Compound; Symmetry; Case; expt.; Theory; Result
Rb2GeO3; Cmc21; -; -; r2SCAN+U; heat of formation -1.94 eV/atom
hexagonal BaPt₂Ag₃; P6/mmm, no. 191; -; -; r2SCAN meta-GGA; "shear modulus G 37 GPa; elastic modulus 97 GPa"
TlY2F7; C2/m; -; -; DFT (PBE); volume 14.4 Å³/atom
triclinic Mn₅(AsF₆)₂F₁₈; P1̄, no. 2; -; -; r2SCAN+U; "crystal density 3.70 g/cc; ΔE vs. competing phases 17 meV per atom"
rhombohedral NiFe₂VO₆; R32, no. 155; -; -; r2SCAN meta-GGA; volume 9.8 Å³/atom
MgFeOCl3; P21/m; -; -; r2SCAN+U+rVV10; total magnetic moment per atom 0.00 μ_B/atom
monoclinic Na₂Ni₃O₆; C2/m, no. 12; -; -; r2SCAN+rVV10; theoretical VBM–CBM gap 0.54 eV
hexagonal Lu₂Co₃Si; P6₃/mmc, no. 194; spin polarisation off; -; r2SCAN meta-GGA; "crystal density 10.78 g/cc; cohesive energy per atom 4.97 eV/atom; total density of states (TDOS) at EF 0.746 per eV per atom"
monoclinic Mn₂O₃ (manganese(III) oxide); Cc, no. 9; double counting: following, kelvin: 600; -; PBEsol+DMFT at 600 K; proportion of states on the magnetic ions at that gap's poorer edge 66 %
monoclinic CuFeOF₃; P2₁, no. 4; -; -; r2SCAN+rVV10; heat of formation -1.99 eV/atom
rhombohedral Rb₃CuC₄; R3̄m, no. 166; -; -; DD-r2SCANH with spin-orbit coupling; theoretical VBM–CBM gap 5.62 eV
tetragonal BaMnSi; P4/nmm, no. 129; -; -; r2SCAN meta-GGA; bulk elastic modulus 28 GPa
K3AlH6; P21/c; -; -; DFT (PBE); "crystal density 1.60 g/cc; ΔE vs. competing phases -12 meV per atom; cohesive energy per atom 2.18 eV/atom"
tetragonal FeVSbO₆; P4₂nm, no. 102; -; -; r2SCAN+U; "maximum on-site magnetic moment 4.01 Bohr magnetons; magnetization 0.00 T; energy gain of the FM state over the most stable alternative spin configuration -27 meV per magnetic atom"
MnFe2TcO6; P-1; -; -; r2SCAN+U; heat of formation -1.77 eV/atom
Zr3Pt2Al; Fd-3m; -; -; r2SCAN meta-GGA; volume 18.8 Å³/atom
Li2MnH4; I4/mmm; -; -; r2SCAN meta-GGA; theoretical Eg^dir 1.18 eV
tetragonal lithium metaborate; -; -; LiBO2 (P21/c): optical gap 7.56 eV (vacuum-UV transmission cutoff); r2SCAN meta-GGA; r2SCAN starting-point direct band gap 8.26 eV
trigonal NaVTeO₆; P3, no. 143; -; -; r2SCAN meta-GGA; "shear modulus G 32 GPa; elastic modulus 82 GPa"
CeThN3; C2/m; -; -; DFT (PBEsol); volume 15.1 Å³/atom
tetragonal Rb₃Mn₂F₇; I4/mmm, no. 139; -; -; r2SCAN+U+rVV10; "maximum on-site magnetic moment 4.23 Bohr magnetons; magnetization 0.00 T; energy gain of the FM state over the most stable alternative spin configuration -27 meV per magnetic atom"
hexagonal TiNiGa; P6̄2m, no. 189; -; volume 14.08 Å³/atom (diffraction); r2SCAN meta-GGA; volume 13.6 Å³/atom
orthorhombic KBaIr₂Ge₆; Amm2, no. 38; -; -; r2SCAN meta-GGA; total magnetic moment per atom 0.00 μ_B/atom
tetragonal TiSiAs; I4/mmm, no. 139; -; -; r2SCAN meta-GGA; theoretical VBM–CBM gap 0.00 eV